Na2AgI3 (space group P-3m1, trigonal) was studied in HSE06@PBE, where its theoretical band gap equals 3.5 eV. GeZn2O3 (space group P3m1, trigonal) was studied in r2SCAN, where its theoretical band gap equals 1.0 eV. InAlO3 (space group R32, rhombohedral) (under biaxial strain of -2.25% in the (11-20) plane) was studied in PBE, where its theoretical band gap equals 2.4 eV. VPtTe4 (space group P2/m, monoclinic) (under biaxial strain of +2.4% in the (001) plane) was studied in PBEsol, where its theoretical band gap equals 0.0 eV. Hf2ZrTiO8 (space group Pm, monoclinic) was studied in HSE06, where its theoretical band gap equals 4.6 eV. hcp magnesium (space group P63/mmc, hexagonal) was studied in revTPSS, where its theoretical band gap equals 0.0 eV. In the lab, Mg (P63/mmc) shows a band gap of 0 eV (a metal, no gap). SnGe5Se2Te4 (space group Cm, monoclinic) (uniaxial [001] strain of +2%) was studied in HSE06@PBE, where its theoretical band gap equals 0.7 eV. WMoS6 (space group P4/mmm, tetragonal) was studied in BLYP, where its theoretical band gap equals 0.0 eV. zinc telluride (space group F-43m, cubic) was studied in PBE0@PBE, where its theoretical band gap equals 2.9 eV. When it is measured, the band gap is 2.26 eV. Cs2Ba2Cl3I3 (space group Pmmm, orthorhombic) was studied in HSE06@PBE, where its theoretical band gap equals 4.7 eV. Y2CdSe4 (space group Fd-3m, cubic) (under 1.5 GPa pressure) was studied in WC, where its theoretical band gap equals 0.5 eV. Within LDA, CdZn4S5 (space group I-4m2, tetragonal) (keeping the CdZn4Se5 lattice) is found to have a theoretical band gap of 1.2 eV. Experiment gives CdZn4S5 (alloy, F-43m) a band gap of 3.25 eV (film, 190 nm, optical absorption). Within HSE06@PBE, W4SSe7 (space group Pm, monoclinic) (shear strain of +2.4% between the [010] and [001] directions) is found to have a theoretical band gap of 1.3 eV. SnGeSe2 (space group Pmc21, orthorhombic) (uniaxial [100] strain of +2%) was studied in HSE06@PBE, where its theoretical band gap equals 1.0 eV. ZnP4 (space group P21/c) was studied in PBEsol, where its theoretical band gap equals 0.0 eV. Within PBEsol, Mg5Zn2O7 (space group C2/m) (+4.5% uniaxial strain along [010]) is found to have a theoretical band gap of 2.9 eV.